First-principles data

MoVTi2Si8 in C222, orthorhombic (under +6.75% shear between [100] and [001]) was studied in DFT (PBEsol), where its density of states N(E) averaged over approximately E_F ± 0.4 eV equals 0.378 states/eV per atom.
Within DFT (PBEsol), CoHfSi in F-43m, cubic ((110) plane strained biaxially by -2.25%) is found to have a mass per unit volume of 9.630 g cm⁻³, an average distance from each atom to its closest neighbor of 2.420 Å, a min. Co–1NN distance of 2.405 Å, a maximum first-shell Co–neighbour separation r_max of 2.514 Å and a strain perpendicular to the (110) plane of 2.495 %.
Within PET-OMAD-S (machine-learned potential), CuAu3 in Pm-3m, cubic ([001] axis strained uniaxially by -1%) is found to have a cell volume per atom of 16 Å3/atom. As measured, unstrained CuAu3 (Pm-3m) has a volume of 17.07 Å³/atom (diffraction).
Within SevenNet-l3i5 (machine-learned potential), CdThSe3 in Cmcm, orthorhombic is found to have a modulus of rigidity (Hill average) of 19.16 GPa, a Hill-averaged Young's modulus of 52.41 GPa, a Poisson's ratio ν_H in the Hill approximation of 0.368, a longitudinal sound velocity v_l (polycrystalline) of 3.536 km s⁻¹, a transverse elastic wave velocity in the polycrystal of 1.617 km s⁻¹ and a θ_D^el of 182.3 K.
Within r2SCAN meta-GGA, Al3Ir in R-3m, rhombohedral (under uniaxial strain of -2.4% in the [1-100] direction, other dimensions fixed) is found to have an average distance from each atom to its closest neighbor of 2.605 Å, a min. Al–1NN distance of 2.556 Å and a maximum first-shell Al–neighbour separation r_max of 2.878 Å.
ZnCd2Te3 in Cmc21, orthorhombic ((010) plane strained biaxially by +2%) was studied in SevenNet-0 (machine-learned potential), where its elastic strain energy equals 4.332 meV/atom and its average in-plane stress (tensile positive) equals 1.021 GPa.
Within non-SCC DFTB (tight binding), orthorhombic tridymite (SiO2) in C2221, orthorhombic (under uniaxial strain of +1.6% in the [100] direction, other dimensions fixed) is found to have an elastic strain energy of 0.677 meV/atom and a uniaxial tensile stress (negative in compression) of 0.998 GPa.
Within DFT (PBE), ZnCdCaSb2 in P3m1, trigonal (remark: doubtful) is found to have a density of states N(E) averaged over approximately E_F ± 0.2 eV of 0.035 states/eV per atom.
NbSc5 in Pmm2, orthorhombic was studied in PET-OMAD-S (machine-learned potential), where its frequency of the lowest Γ-point optical mode (negative values denote imaginary frequencies) equals 79.01 cm^-1.
Within DFT (PBE), CeNO4 in Cmcm (+3% uniaxial strain along [100], other dimensions held) is found to have an average distance from each atom to its closest neighbor of 1.566 Å, a min. N–1NN distance of 1.291 Å and a maximum first-shell N–neighbour separation r_max of 1.296 Å.
HgMgSe2 in Pm, monoclinic was studied in DFT (PBEsol), where its electron effective mass m* equals 0.07 mₑ.
Within r2SCAN meta-GGA, CdSiO3 in Cm, monoclinic (at the lattice parameters of ZnSiO3) is found to have a theoretical direct band gap of 0.936 eV. In experiments on unstrained CdSiO3 (P21/c), the band gap is 5.1 eV (powder, 10 K, synchrotron UV-VUV luminescence excitation edge).
Within PBE+D3, AlBNP in P-6m2, hexagonal is found to have a cell volume per atom of 15 Å3/atom.
Within rigid-ion Morse (force field), Al2O3 in R-3, rhombohedral is found to have a cell volume per atom of 9 Å3/atom. Measurements on Al2O3 (R-3c) find a volume of 8.47 Å³/atom (diffraction).
defect chalcopyrite Al2HgS4 (at 2 gigapascals) was studied in optB88-vdW, where its electron effective mass m* equals 0.25 mₑ.
Within DFT (PBE), AlGaSb2 in R3m, rhombohedral (at 0.5 gigapascals) is found to have a unit-cell edge length a of 4.386 Å, a length of lattice vector c of 21.46 Å, a mass per unit volume of 4.742 g cm⁻³, an average distance from each atom to its closest neighbor of 2.684 Å and a ⟨d⟩ from the Sb site to its 4 NNs of 2.685 Å.
Zn5MgO6 in P3m1, trigonal ((0001) plane strained biaxially by +1%) was studied in DFT (PBEsol), where its cell volume per atom equals 12 Å3/atom.
cubic K3Sb was studied in PET-MAD-S 1.6 (machine-learned potential), where its cell volume per atom equals 37 Å3/atom. In experiments on K3Sb (Fm-3m), the volume is 38.29 Å³/atom (diffraction).
Within PBE+D3, a freestanding sheet of BiTeCl (uniaxially strained by +0.8% along a shortest lattice vector) (remark: without LO-TO splitting) is found to have a highest-frequency Γ mode without LO–TO splitting of 188 cm^-1.
Within PBEsol+D3, Ga2PAs in Pmn21, orthorhombic (+2% biaxial strain in (001), no Poisson relaxation) is found to have an electron effective mass m* of 0.05 mₑ.
InNiPt2 in C2/m, monoclinic was studied in PET-OMat-S (machine-learned potential), where its frequency of the lowest Γ-point optical mode (negative values denote imaginary frequencies) equals 95.29 cm^-1.
PdNiGeSi in Pm (+3% biaxial strain in the (001) plane) was studied in DFT (PBE), where its maximum first-shell Ge–neighbour separation r_max equals 2.939 Å and its strain perpendicular to the (001) plane equals -2.929 %.
Within DFT (PBE), RuPd2PtSi4 in Pm, monoclinic is found to have a ⟨d⟩ from the Ru site to its 10 NNs of 2.648 Å.
NbTaLi2O6 in R-3, rhombohedral was studied in MACE-MPA-0+D3(BJ) (machine-learned potential), where its C44 equals 106.7 GPa, its Poisson's ratio ν_H in the Hill approximation equals 0.231, its longitudinal sound velocity v_l (polycrystalline) equals 6.827 km s⁻¹, its transverse elastic wave velocity in the polycrystal equals 4.040 km s⁻¹ and its θ_D^el equals 603.2 K.